DFT results

In the lab, unstrained InSe (P-6m2) shows a = 4.005, c = 16.64 Å (X-ray diffraction). In the lab, unstrained InSe (phase not stated) shows a density of 5.55 g/cm³.
Q: What does PBE+D3(BJ) give for ε-InSe (#187) (+1% (0001) biaxial strain)?
A: The a is 4.065 Å, the c is 16.43 Å, the calculated density is 5.476 g/cm³, the mean nearest-neighbour distance is 2.665 Å, the shortest Se–neighbor distance in the first coordination shell is 2.664 Å and the distance from selenium to the furthest atom in its first coordination sphere is 2.665 Å.

When unstrained ZnMn2O4 (hetaerolite, I41/amd) is measured, the density is 5.2 g/cm³. When unstrained ZnMn2O4 (tetragonally distorted spinel, I41/amd) is measured, a = 8.087 Å.
Task: estimate the DFT (PBEsol) result for ZnMn2O4 (#141) (ε_[001] = -1.2%, uniaxial) (remark: not the ground state).
Answer: a 5.713 Å, c 9.180 Å, calculated density 5.303 g/cm³, mean nearest-neighbour distance 1.929 Å, shortest O–neighbor distance in the first coordination shell 1.922 Å and distance from oxygen to the furthest atom in its first coordination sphere 1.968 Å

When InSb (F-43m) at ambient pressure is measured, the density is 5.78 g/cm³ (300 K). When InSb (P63mc) is measured, a = 4.571, c = 7.522 Å (nanostructure, X-ray diffraction).
Task: estimate the DFT (PBE) result for wurtzite InSb (3 GPa).
Answer: a 4.560 Å, c 7.515 Å, calculated density 5.806 g/cm³, mean nearest-neighbour distance 2.799 Å and mean Sb-site bond distance (CN = 4) 2.801 Å

Task: estimate the DFT (PBEsol) result for MgZn2O3 (C2/m).
Answer: a 15.62 Å, b 3.011 Å, c 5.208 Å, calculated density 5.840 g/cm³, mean nearest-neighbour distance 2.117 Å and lattice angle β of the conventional cell 109.4 °

Q: What does DFT (PBEsol) give for Zr2NbCN2 (Pm)?
A: The a is 5.246 Å, the b is 2.995 Å, the c is 5.404 Å, the calculated density is 6.970 g/cm³ and the mean nearest-neighbour distance is 2.177 Å.

Task: estimate the DFT (PBE) result for HfNbC2 (#123).
Answer: a 3.227 Å, c 4.553 Å, calculated density 10.35 g/cm³ and mean nearest-neighbour distance 2.277 Å

Experimentally, MgCuBi (F-43m) has a = 6.256 Å (cubic fluorite-like).
Task: estimate the DFT (PBEsol) result for half-Heusler MgCuBi.
Answer: a 6.336 Å, calculated density 7.753 g/cm³, mean nearest-neighbour distance 2.743 Å, shortest Bi–neighbor distance in the first coordination shell 2.743 Å and distance from bismuth to the furthest atom in its first coordination sphere 2.743 Å

Q: What does PBE+U give for EuRh9Ge4 (I4/mcm)?
A: The a is 8.515 Å and the c is 12.50 Å.

Q: What does DFT-LDA give for MnFe2 (#164) (-3% (0001) biaxial strain)?
A: The a is 2.329 Å, the c is 5.973 Å, the calculated density is 9.864 g/cm³, the mean nearest-neighbour distance is 2.329 Å, the shortest Mn–neighbor distance in the first coordination shell is 2.329 Å and the distance from manganese to the furthest atom in its first coordination sphere is 2.403 Å.

Task: estimate the r²SCAN+rVV10 result for W2SSeTe2 (#156) (1 GPa).
Answer: a 3.373 Å, c 13.27 Å, calculated density 9.322 g/cm³, mean nearest-neighbour distance 2.562 Å, shortest W–neighbor distance in the first coordination shell 2.436 Å and distance from tungsten to the furthest atom in its first coordination sphere 2.714 Å

Task: estimate the rev-vdW-DF2 result for WTaTe4 (#187) (+3% (0001) biaxial strain).
Answer: a 3.713 Å, c 13.71 Å, calculated density 8.880 g/cm³, mean nearest-neighbour distance 2.790 Å, shortest W–neighbor distance in the first coordination shell 2.771 Å and distance from tungsten to the furthest atom in its first coordination sphere 2.771 Å

Task: estimate the DFT (PBE) result for Sr2HfSnO6 (#12) (+1% (001) biaxial strain).
Answer: a 10.12 Å, b 5.860 Å, c 5.810 Å, calculated density 6.766 g/cm³, mean nearest-neighbour distance 2.177 Å and shortest Hf–neighbor distance in the first coordination shell 2.087 Å

Task: estimate the DFT (PBE) result for Ba2MgIrO6 (#225) (20 GPa) (remark: not the ground state).
Answer: a 7.841 Å, calculated density 8.090 g/cm³, mean nearest-neighbour distance 2.101 Å, shortest O–neighbor distance in the first coordination shell 1.924 Å, distance from oxygen to the furthest atom in its first coordination sphere 1.996 Å and volumetric change -11.79 %

Q: What does r2SCAN meta-GGA give for GeSiO4 (#9)?
A: The a is 9.079 Å, the b is 4.842 Å, the c is 8.793 Å, the calculated density is 3.107 g/cm³, the mean nearest-neighbour distance is 1.632 Å and the lattice angle β of the conventional cell is 114.4 °.

Task: estimate the r2SCAN meta-GGA result for WMoRu5Ir (#38).
Answer: a 4.346 Å, b 5.482 Å, c 9.486 Å, calculated density 14.36 g/cm³, mean nearest-neighbour distance 2.681 Å and shortest W–neighbor distance in the first coordination shell 2.685 Å

Q: What does DFT (PBE) give for Fe2Co2PtNi (#99) (+1.2% (001) biaxial strain)?
A: The a is 2.903 Å, the c is 8.690 Å, the calculated density is 10.96 g/cm³, the mean nearest-neighbour distance is 2.463 Å, the shortest Ni–neighbor distance in the first coordination shell is 2.404 Å and the distance from nickel to the furthest atom in its first coordination sphere is 2.903 Å.

In the lab, IrAl (B2, Pm-3m) at ambient pressure shows a = 2.988 Å (Ir-rich, nominal 49 at.% Al, ingot alloy, XRD). In the lab, IrAl (Pm-3m) at ambient pressure shows a density of 13.709 g/cm³ (X-ray).
Q: What does r2SCAN meta-GGA give for CsCl-type IrAl (3 GPa)?
A: The a is 2.982 Å, the calculated density is 13.72 g/cm³, the mean nearest-neighbour distance is 2.583 Å, the shortest Al–neighbor distance in the first coordination shell is 2.583 Å, the distance from aluminum to the furthest atom in its first coordination sphere is 2.583 Å and the volumetric change is -1.143 %.

In experiments on unstrained Cu2HgI4 (I-42m), a = 6.092, c = 12.243 Å (diffraction) and the density is 6.009 g/cm³.
Q: What does DFT (PBE) give for β-Cu2HgI4 (#121) (ε_[110] = -1.2%, uniaxial)?
A: The a is 6.117 Å, the c is 13.00 Å, the calculated density is 5.702 g/cm³, the mean nearest-neighbour distance is 2.668 Å, the shortest Cu–neighbor distance in the first coordination shell is 2.630 Å and the distance from copper to the furthest atom in its first coordination sphere is 2.633 Å.

Task: estimate the DFT (PBEsol) result for Si4C3Ge (#8) (ε_[001] = -2%, uniaxial).
Answer: a 11.03 Å, b 3.192 Å, c 5.681 Å, calculated density 3.722 g/cm³, mean nearest-neighbour distance 1.944 Å and shortest Si–neighbor distance in the first coordination shell 1.860 Å

Task: estimate the DFT (PBE) result for SnSi2O6 (#21).
Answer: a 5.239 Å, b 9.622 Å, c 5.913 Å, calculated density 3.018 g/cm³ and mean nearest-neighbour distance 1.661 Å

Task: estimate the DFT (PBEsol) result for LaZn2 (P6/mmm).
Answer: a 4.605 Å, c 3.506 Å, calculated density 6.953 g/cm³, mean nearest-neighbour distance 2.834 Å, shortest La–neighbor distance in the first coordination shell 3.185 Å and distance from lanthanum to the furthest atom in its first coordination sphere 3.506 Å

Q: What does DFT (PBE) give for GeBiSbTe4 (#119)?
A: The a is 6.181 Å, the c is 12.15 Å, the calculated density is 6.535 g/cm³ and the mean nearest-neighbour distance is 3.049 Å.

Task: estimate the DFT (PBEsol) result for Sn2HfTiO6 (#38) (ε_[001] = +1.2%, uniaxial).
Answer: a 7.801 Å, b 5.723 Å, c 5.998 Å, calculated density 6.943 g/cm³, mean nearest-neighbour distance 1.969 Å and shortest O–neighbor distance in the first coordination shell 1.821 Å

Task: estimate the DFT (PBE) result for V2HfMoO8 (#65).
Answer: a 6.625 Å, b 6.650 Å, c 6.045 Å, calculated density 6.288 g/cm³ and mean nearest-neighbour distance 1.980 Å